Calculated properties

Calculations on a neutral vacancy on the aluminum sublattice in Ba2AlTaO6 in Fm-3m (40-atom cell) with HSE06+D3(BJ)-ATM yield a calculated largest Eg near the Fermi energy of 3.853 eV, a calculated energy gap between occupied and unoccupied states of 0.000 eV, a cell spin magnetic moment of 3 Bohr magnetons and a largest on-site spin moment of 0.414 Bohr magnetons.
Calculations on titanium replacing zirconium in SiZrO4 in I-4m2 (under -3.6% of biaxial strain in the (001) plane (on the ordered crystal's own axes), 1 in 5) with vdW-DF-C09 yield a calculated largest Eg near the Fermi energy of 2.508 eV and a calculated energy gap between occupied and unoccupied states of 2.508 eV. As measured, undoped SiZrO4 (I41/amd) has a band gap of 7.1 eV (estimate from synchrotron-excited luminescence spectra).
With DFT (LDA), we obtain for ordered Al0.5In0.5P0.5As0.25Sb0.25 in Pm a calculated Eg of 0.25 eV.
Calculations on the (001) face of lautite (CuAsS) (8.2 Å film) with DFT-PBEsol yield a density of electronic states g(E) within roughly 0.2 eV on either side of the Fermi level of 0.529 states/eV per atom.